First-principles data

PET-OMat-S (machine-learned potential) run on yttrium aluminum arsenide (YAlAs2) (space group P4/mmm) (remark: without LO-TO splitting) finished: highest zone-center phonon frequency = 226 cm⁻¹
r2SCAN+rVV10 run on HgAs2O6 (space group P-31m), ε_biax = +2.25% in the (0001) plane (remark: without LO-TO splitting) finished: highest zone-center phonon frequency = 728 cm⁻¹
MACE-MPA-0 (machine-learned potential) run on Ni5Au7AgIn3 (space group Amm2) (remark: without LO-TO splitting) finished: highest zone-center phonon frequency = 195 cm⁻¹
PBEsol run on silver tungsten oxide (AgWO3) (space group Pm-3m) (remark: without LO-TO splitting) finished: highest zone-center phonon frequency = 641 cm⁻¹
PET-OMat-S (machine-learned potential) run on tin carbide (Sn7C) (space group P-43m) (remark: without LO-TO splitting) finished: highest zone-center phonon frequency = 405 cm⁻¹
PBEsol run on InBP2 (space group P-4m2) (remark: without LO-TO splitting) finished: highest zone-center phonon frequency = 638 cm⁻¹
WC run on cubic LaAlO3 (space group Pm-3m), shear strain of +3.38% between the [001] and [110] directions (remark: without LO-TO splitting) finished: highest zone-center phonon frequency = 702 cm⁻¹
MACE-MPA-0 (machine-learned potential) run on Ba2ZnTeO6 (space group Fm-3m) (remark: without LO-TO splitting) finished: highest zone-center phonon frequency = 642 cm⁻¹
PET-OMAD-S (machine-learned potential) run on cesium gold selenide (CsAu4Se3) (space group P4/mmm) (remark: without LO-TO splitting) finished: highest zone-center phonon frequency = 159 cm⁻¹
MACE-MPA-0 (machine-learned potential) run on SnO, sheet, -0.8% biaxial strain in its plane (remark: without LO-TO splitting) finished: highest zone-center phonon frequency = 409 cm⁻¹
r2SCAN run on InSc4N5 (space group I4/m) (remark: without LO-TO splitting) finished: highest zone-center phonon frequency = 561 cm⁻¹
GFN1-xTB (tight binding) run on ordered Ge0.375Si0.625 (space group Amm2), ε_biax = +1.5% in the (001) plane (remark: without LO-TO splitting) finished: highest zone-center phonon frequency = 423 cm⁻¹
PBEsol run on vanadium tantalum carbide (VTaC2) (space group P-6m2) (remark: without LO-TO splitting) finished: highest zone-center phonon frequency = 686 cm⁻¹
PBEsol run on titanium silicide (TiSi) (space group Cmmm), ε_biax = +2.25% in the (001) plane (remark: without LO-TO splitting) finished: highest zone-center phonon frequency = 359 cm⁻¹
PBEsol run on Cu4NH (space group P-43m) (remark: without LO-TO splitting) finished: highest zone-center phonon frequency = 1378 cm⁻¹
PBEsol run on tetrataenite (FeNi), ε_biax = +1% in the (001) plane (remark: without LO-TO splitting) finished: highest zone-center phonon frequency = 299 cm⁻¹
GFN1-xTB (tight binding) run on ordered Ge0.25Si0.75 (space group P-4m2) (remark: without LO-TO splitting) finished: highest zone-center phonon frequency = 436 cm⁻¹ [experiment: Ge0.25Si0.75 (diamond-type random alloy, Fd-3m): highest zone-centre phonon = 502 cm⁻¹ (film, 300 K, Raman scattering)]
GFN1-xTB (tight binding) run on SiC (space group P63/mmc) (remark: without LO-TO splitting) finished: highest zone-center phonon frequency = 889 cm⁻¹ [experiment: SiC (3-layer polytype, F-43m): highest zone-centre phonon = 795 cm⁻¹ (Raman)]
SevenNet-0 (machine-learned potential) run on potassium silver nickel fluoride (K2AgNiF6) (space group Fm-3m) (remark: without LO-TO splitting) finished: highest zone-center phonon frequency = 387 cm⁻¹
MACE-MPA-0 (machine-learned potential) run on Fe3PtB4 (space group Imm2) (remark: doubtful: it relaxed to a cell whose proportions differ from the given one's by over 8%; without LO-TO splitting) finished: highest zone-center phonon frequency = 676 cm⁻¹
PET-OMat-S (machine-learned potential) run on W4Ag (space group I4/mmm) (remark: without LO-TO splitting) finished: highest zone-center phonon frequency = 205 cm⁻¹
PBEsol run on ordered Ge0.75Si0.25 (space group P3m1) (remark: without LO-TO splitting) finished: highest zone-center phonon frequency = 396 cm⁻¹
PBEsol run on MgSeO4 (space group Cmcm) (remark: without LO-TO splitting) finished: highest zone-center phonon frequency = 933 cm⁻¹
PBEsol run on lanthanum scandium aluminum oxide (La2ScAlO6) (space group R-3), ε_biax = -1.6% in the (0001) plane (remark: without LO-TO splitting) finished: highest zone-center phonon frequency = 749 cm⁻¹
PET-OMat-S (machine-learned potential) run on ordered Ba0.5Ca0.5Si2 (space group P-3m1), constrained to the BaSrSi4 lattice (remark: without LO-TO splitting) finished: highest zone-center phonon frequency = 391 cm⁻¹
PBEsol run on antifluorite Mg2Sn, under 0.5 GPa (remark: without LO-TO splitting) finished: highest zone-center phonon frequency = 220 cm⁻¹ [experiment: Mg2Sn (antifluorite, Fm-3m) at ambient pressure: highest zone-centre phonon = 221 cm⁻¹ (ceramic, 300 K, Raman spectroscopy)]
LDA run on B1 NbC, -2.4% biaxial strain parallel to (001), zero out-of-plane strain (remark: without LO-TO splitting) finished: highest zone-center phonon frequency = 632 cm⁻¹ [experiment: unstrained NbC (Fm-3m): zone-centre TO phonon = 17 THz (zone-centre optical mode, TO and LO not distinguished)]
SevenNet-l3i5 (machine-learned potential) run on RbCsGeF6 (space group P3m1) (remark: without LO-TO splitting) finished: highest zone-center phonon frequency = 552 cm⁻¹
PBE+D3(BJ) run on berndtite (SnS2) (space group P-3m1), -3.6% strain along [1-100], no Poisson relaxation (remark: without LO-TO splitting) finished: highest zone-center phonon frequency = 347 cm⁻¹ [experiment: unstrained SnS2 (P-3m1): highest zone-centre phonon = 339 cm⁻¹ (single crystal, room-temperature far-infrared reflectivity)]
GFN1-xTB (tight binding) run on HfSi3C4 (space group P3m1) (remark: without LO-TO splitting) finished: highest zone-center phonon frequency = 839 cm⁻¹
r2SCAN+D3(BJ) run on In3PSb2 (space group Imm2) (remark: without LO-TO splitting) finished: highest zone-center phonon frequency = 309 cm⁻¹
SevenNet-l3i5 (machine-learned potential) run on Mg4Zn3O7 (space group Cm) (remark: without LO-TO splitting) finished: highest zone-center phonon frequency = 542 cm⁻¹